DFT results

formula, symmetry, case, method, remark, result, expt.
trigonal ZrP₂O₆F₂, "P3̄m1, No. 164", -, r²SCAN, -, formation energy -3.0 eV per atom, -
orthorhombic iridium germanide IrGe, "Pnma, No. 62", -, r²SCAN, -, volume 16 Å³ per atom, volume 15.37 Å³/atom (diffraction)
Sc5Pd2Bi, I4/mcm, (105) surface, r²SCAN, -, surface energy 1.2 J/m², -
triclinic NiAsO₃, "P1, No. 1", -, r2SCAN+U, -, volume 12 Å³ per atom, -
tetragonal Ba₈Sb₄H₂O, "I4/mmm, No. 139", -, r2SCAN+rVV10, -, volume 34 Å³ per atom, -
Sr3In2P4, Pnnm, atoms: as cut, G0W0 from r2SCAN, -, calculated band gap by G0W0 1.54 eV, -
orthorhombic BaCaPb intermetallic, "Pnma, No. 62", (100)-oriented surface, band alignment in G0W0 (on r2SCAN's bands), about 0.6 eV more on a face of like energy, ionisation energy by G0W0 2.57 eV; electron affinity by G0W0 at the most stable face 1.88 eV, -
monoclinic magnesium beryllium sulfide MgBe₂S₃, "Cc, No. 9", Cu_Mg, "r2SCAN, against HSE06's band edges", -, "defect's acceptor level, above the valence-band top 1.65 eV; defect's deepest level, from the nearer band edge 1.65 eV", -
orthorhombic MgPt₅ intermetallic, "Cmmm, No. 65", -, r²SCAN, -, bulk modulus 226 GPa, -
Li2ZrTeO6, R3, -, r²SCAN, -, formation energy -2.3 eV per atom, -
AgCrF4, P21/c, -, r2SCAN+U, the magnetic order is undecided, largest atomic moment 2.39 μB; magnetisation 0.45 T; lead of parallel spins over the best other order 0.0 meV per magnetic atom, -
orthorhombic mercury gallium aluminum oxide HgGaAlO₄, "Imma, No. 74", -, r²SCAN, -, density 7.63 g/cm³; energy above competing phases 75 meV/atom; cohesive energy 4.57 eV/atom, -
monoclinic lithium cobalt manganese oxide Li₃CoMn₂O₆, "C2, No. 5", -, r²SCAN, -, volume 9 Å³ per atom, -
Sn2GeSi, I-42d, -, r²SCAN, -, net magnetic moment 0.0 μB per atom, -
cubic TiCu₃ intermetallic, "Fm3̄m, No. 225", -, r2SCAN+rVV10, -, formation energy -0.1 eV per atom, -
L12 MnPt3, Pm-3m, -, r²SCAN, -, volume 15 Å³ per atom, volume 14.80 Å³/atom (diffraction)
(201̄) monoclinic strontium tungsten nitride Sr₂W₂N₅ surface, "C2/m, No. 12", -, r²SCAN, perhaps lowered by a distortion, surface energy 0.9 J/m², -
MnPt, P4/mmm, (101) surface, r²SCAN, -, surface energy 1.8 J/m², -
(110) orthorhombic niobium tungsten boride NbW₂B₄ surface, "Immm, No. 71", -, r²SCAN, -, work function 4.5 eV, -
trigonal Hg₄Se₃S, "P3₂21, No. 154", -, r2SCAN+rVV10, -, bulk modulus 24 GPa, -
tetragonal Tl₂HgSiTe₄, "I4̄2m, No. 121", -, HSE, -, calculated least direct gap 1.21 eV; calculated band gap with spin-orbit coupling 0.95 eV, -
monoclinic Al₂Si₂O₇, "C2/c, No. 15", -, G0W0 from r2SCAN, -, calculated excess of the least direct gap over the band gap by G0W0 with spin-orbit coupling 0.00 eV, -
PdSnSe, P213, (100) surface, r2SCAN+rVV10, -, work function 5.0 eV, -
tetragonal strontium gallium germanide Sr₂Ga₇Ge, "P4̄m2, No. 115", -, r2SCAN+rVV10, -, bulk modulus 61 GPa, -
Lu4Pb2C, I4/mmm, -, r²SCAN, -, net magnetic moment 0.0 μB per atom, -
tetragonal AuI (aurous iodide), "P4₂/ncm, No. 138", -, r2SCAN+D4, -, shear modulus 6 GPa; Young's modulus 16 GPa, -
β-triboron silicide, -, Gaᵢ, "r2SCAN, against HSE06's band edges", -, "defect's deepest level, from the nearer band edge 0.74 eV", -
(100) monoclinic Ti₈ON₃ surface, "C2/m, No. 12", -, r²SCAN, -, surface energy 2.3 J/m², -
Y2Ni2In, Cmmm, -, GGA-PBEsol, -, net magnetic moment 0.0 μB per atom, -
Sc3RhO, Cmcm, -, r²SCAN, -, density 5.24 g/cm³; energy above competing phases 25 meV/atom; cohesive energy 5.77 eV/atom; states at Fermi level 0.81 per eV per atom, -
cubic RhTe₂ (rhodium ditelluride), "Pa3̄, No. 205", (201)-oriented surface, r2SCAN+rVV10, -, surface energy 0.8 J/m², -
TaMn3, P3m1, (10-11) surface, r²SCAN, -, surface energy 2.5 J/m², -